{"formula": "cubic MoFe3Te4", "sg": "P-43m", "xc": "r²SCAN", "remark": "doubtful", "net spin moment [μ_B/atom]": 1.00}
{"formula": "trigonal Li14MnCuO9", "sg": "P3", "case": "+3% equibiaxial strain in (0001)", "xc": "HSE", "net spin moment [μ_B/atom]": 0.24}
{"formula": "NaCl-type CdTe", "case": "+0.75% equibiaxial strain in (111)", "xc": "r²SCAN", "volume per atom [Å³/atom]": 28.4, "lab value": "unstrained CdTe (F-43m): volume 34.01 Å³/atom (diffraction)"}
{"formula": "In6N5As", "sg": "P31m", "xc": "BEEF-vdW", "computed Eg [eV]": 0.00}
{"formula": "orthorhombic TaMnRhPt", "sg": "Pmmm", "case": "↑↑↓ spin order", "xc": "DFT-LDA", "remark": "doubtful", "E − E(FM start) [meV per Mn atom]": 46.60}
{"formula": "monoclinic Sr2HfSe4", "sg": "P21/m", "case": "lattice fixed to that of Ba2HfSe4", "xc": "r²SCAN", "remark": "doubtful", "harmonic average of the effective mass of holes over crystal directions [m_0]": 1.283}
{"formula": "orthorhombic Co2Cu4AgAl", "sg": "Pmm2", "xc": "GGA-PBEsol", "net spin moment [μ_B/atom]": 0.20}
{"formula": "tetragonal ordered NiGe0.5Si0.5", "sg": "P4/nmm", "xc": "DFT-LDA", "remark": "doubtful", "mean density of states in a window of roughly ±0.2 eV centred on EF [states/eV per atom]": 0.301}
{"formula": "tetragonal Hf2MoCd", "sg": "P4/mmm", "xc": "HSE", "remark": "doubtful: it includes the strain energy of another functional's geometry", "formation energy from the elements [eV atom⁻¹]": -0.13}
{"formula": "orthorhombic VW", "sg": "Cmmm", "xc": "GGA-PBEsol", "mean density of states in a window of roughly ±0.2 eV centred on EF [states/eV per atom]": 0.898, "⟨vF⟩ [10⁵ m/s]": 5.015, "isotropic shear modulus μ (Hill approximation) [GPa]": 90.21, "isotropic Young's modulus in the Voigt–Reuss–Hill (VRH) scheme [GPa]": 242.8, "Poisson's ratio (Hill)": 0.345, "polycrystalline P-wave velocity [km/s]": 5.306}
{"formula": "RbGdSeS", "sg": "P2/m", "xc": "GGA-PBEsol", "remark": "without LO-TO splitting", "top zone-centre optical mode [cm-1]": 234}
{"formula": "orthorhombic Nb3TiO8", "sg": "Pmmm", "xc": "r²SCAN", "ρ [g/cm3]": 5.474, "average nearest-neighbor distance ⟨dNN⟩ [angstrom]": 2.001, "unit cell dimension a [angstrom]": 2.945, "cell length b [angstrom]": 6.806, "lattice constant c [angstrom]": 6.881, "mean distance between the titanium site and the 6 closest atoms [angstrom]": 2.005}
{"formula": "monoclinic Zn2Si2PSb2As", "sg": "C2", "case": "+4.5% equibiaxial strain in (001)", "xc": "HSE", "computed direct band gap [eV]": 0.683, "energy difference ΔE with respect to the unstrained lattice [meV per atom]": 35.85, "average in-plane stress (tensile positive) [GPa]": 5.186}
{"formula": "ZrNiCuIn", "sg": "F-43m", "xc": "GGA-PBEsol", "formation energy from the elements [eV atom⁻¹]": -0.38}
{"formula": "Ru9Ni", "sg": "P-6m2", "case": "-1.2% biaxial strain in the (0001) plane", "xc": "r²SCAN", "strain perpendicular to the (0001) plane [%]": 0.684}
{"formula": "tetragonal CdGa2O4", "sg": "P-42m", "xc": "MACE-MPA-0 (machine-learned potential)", "second-order elastic constant C44 [GPa]": 34.31, "Poisson's ratio (Hill)": 0.318}